Calculated properties

Compound	Symmetry	System	Theory	Remark	Volume [Å³/atom]	experimental value
tetragonal intermetallic FeMnPt$_{3}$Ni	P4mm	-	PET-OMat-S (machine-learned potential)	not the ground state	13.1	-
WMo2Ni2	I4mm	-1.6% uniaxial strain along [001]	PBEsol	-	13.3	-
tetragonal intermetallic Mg$_{2}$Y$_{3}$	P4/mmm	at a pressure of 4.5 GPa	r2SCAN	-	26.4	-
Al3SbAs2	P-3m1	P3m1 order with 33% unlike pairs	r2SCAN	-	19.9	-
tetragonal intermetallic Fe$_{4}$CoNi$_{15}$	P4/mmm	at a pressure of 6 GPa	EAM (force field)	-	10.7	-
tetragonal intermetallic FeCoNi$_{6}$	P4/mmm	-	HSE06	-	11.2	-
monoclinic beryllium mercury selenide (Be$_{2}$HgSe$_{3}$)	Cc	-	PET-OMAD-S+D3(BJ) (machine-learned potential)	-	19.4	-
CoNiSi2	P21	+1.2% biaxial strain in the (010) plane	PET-OMat-S (machine-learned potential)	-	11.2	-
Cu	R-3m	-	r2SCAN	-	11.4	Cu (Fm-3m): volume = 11.81 Å³/atom (diffraction)
monoclinic C$_{5}$H$_{11}$NO$_{2}$	P2$_{1}$/c	at a pressure of 4 GPa	MACE-MPA-0+D3(BJ) (machine-learned potential)	-	7.6	C5H11NO2 (P21/c) at ambient pressure: volume = 8.79 Å³/atom (100 K, diffraction)
rhombohedral MoCrSi$_{3}$C$_{5}$	R3m	-	r2SCAN	-	11.1	-
rhombohedral BiRuNaSbO$_{6}$	R3	biaxial ε$_{∥}$ = +1.2%, (0001) plane	CHGNet 0.3.0 (machine-learned potential)	-	13.8	-
Zn2SSe	Cm	-1% uniaxial strain along [100]	MACE-MPA-0 (machine-learned potential)	-	21.9	-
CaFe2C2	I4/mmm	at 2 GPa	PET-OMat-S (machine-learned potential)	-	11.6	-
orthorhombic intermetallic Cr$_{3}$Ir$_{13}$	Amm2	-	PET-OMat-S (machine-learned potential)	-	14.1	-
tetragonal sodium lithium molybdenum oxide (NaLiMoO$_{4}$)	I$\bar{4}$	-	PBEsol	-	16.1	-
hexagonal ruthenium boride (Ru$_{2}$B$_{3}$)	P6$_{3}$/mmc	-	PET-OMat-S (machine-learned potential)	-	9.5	volume = 9.36 Å³/atom (diffraction)
monoclinic intermetallic IrRu$_{4}$Ni$_{3}$	P2/m	-	r2SCAN	-	12.7	-
orthorhombic lanthanum aluminum silicide (La$_{2}$AlSi)	Amm2	biaxial ε$_{∥}$ = -3%, (010) plane	PET-OMat-S (machine-learned potential)	-	26.4	-
In8AlGaAs10	Cm	-1% uniaxial strain along [010]	PBEsol	-	27.0	-
cubic Sc$_{4}$NO$_{3}$	Pm$\bar{3}$m	-	SevenNet-l3i5 (machine-learned potential)	-	11.2	-
tetragonal intermetallic Ir$_{8}$Ni	I4/mmm	-	SCAN	-	13.3	-
cubic intermetallic ZrIr$_{7}$	Fm$\bar{3}$m	-	r2SCAN	-	14.9	-
tetragonal intermetallic NbTiMoCo	P4mm	-	PBEsol	-	14.6	-
tetragonal intermetallic NiFe	P4$_{2}$/mmc	starting symmetry: Pmmm	SevenNet-l3i5 (machine-learned potential)	-	11.2	NiFe (P4/mmm): volume = 11.49 Å³/atom (diffraction)
tetragonal intermetallic RuCuAl$_{4}$	P4/mmm	biaxial ε$_{∥}$ = +2.25%, (001) plane	r2SCAN	-	16.7	-
tetragonal intermetallic ZrRhAl$_{5}$	P4/mmm	biaxial ε$_{∥}$ = -0.8%, (100) plane	SevenNet-l3i5 (machine-learned potential)	-	17.3	-
triclinic intermetallic Mn$_{2}$Pt$_{3}$Pd$_{3}$	P1	-	PBEsol	-	14.3	-
Bi5SnS5	C2/m	-	PET-OMat-S (machine-learned potential)	-	28.7	-
tetragonal strontium palladium zinc germanide (Sr$_{2}$Pd$_{3}$ZnGe$_{4}$)	P$\bar{4}$m2	uniaxial strain ε = +1% along [001]	HSE06	-	20.0	-
orthorhombic calcium magnesium lanthanum oxide (CaMgLa$_{2}$O$_{5}$)	Immm	-	MACE-MPA-0 (machine-learned potential)	-	15.0	-
monoclinic barium dititanate	C2/m	-	PET-OMat-S (machine-learned potential)	-	13.2	volume = 12.68 Å³/atom (diffraction)